DFT results

- AlGaN$_{2}$ in P3m1: PBE computed band gap 2.66 eV
- GeSi$_{4}$C (11$\bar{2}$0) surface in P3m1, 5.4 Å film: MS2 computed band gap 0.00 eV
- HfS$_{2}$ in P6$_{3}$/mmc, 2D sheet, 4 layers: rev-vdW-DF2 computed band gap 0.37 eV [measured: bulk HfS2 (C6): band gap = 1.96 eV (indirect)]
- Au$_{3}$AsS$_{3}$ in R3c: PBE0@PBE computed band gap 2.66 eV
- GeTe, sheet: LDA computed band gap 0.60 eV
- GaInP$_{2}$ in Cm: PBE computed band gap 0.82 eV [measured: GaInP2 (phase not stated): band gap = 1.83 eV (p-type layer in tandem cell)]
- GeSnSTe (11$\bar{2}$0) surface in R3m, 4.2 Å film: HSE06@PBE computed band gap 1.66 eV
- AlScN$_{2}$ in Pna2$_{1}$: HSE06 computed band gap 4.33 eV
- L12 FePd$_{3}$ (111) surface, 6.6 Å film: PBEsol computed band gap 0.00 eV [measured: bulk FePd3 (Pm-3m): band gap = 0 eV (a metal, no gap)]
- PTaC$_{2}$ (11$\bar{2}$0) surface in R3m, 15.2 Å film: rev-vdW-DF2 computed band gap 0.00 eV
- Nb$_{4}$SiGe$_{2}$Sn$_{3}$ in Imm2: SCAN computed band gap 0.00 eV
- L12 AuCu3 in Pm-3m, (111) surface, 10.7 Å film: PBE computed band gap 0.00 eV [measured: bulk AuCu3 (Pm-3m): band gap = 0 eV (a metal, no gap)]
- NbY$_{2}$LaO$_{7}$ in Cmcm: HSE06@PBE computed band gap 4.99 eV
- SnSSe in P$\bar{3}$m1, 2D sheet, 1 layer: PBE+D3(BJ) computed band gap 0.92 eV [measured: SnSSe (alloy, P-3m1): band gap = 1.59 eV (nanostructure, diffuse reflectance)]
- Ga$_{2}$Hf (001) surface in I4$_{1}$/amd, 6.3 Å film: vdW-DF-C09 computed band gap 0.00 eV
- TiSiO$_{4}$ in Pmn2$_{1}$: r2SCAN computed band gap 2.01 eV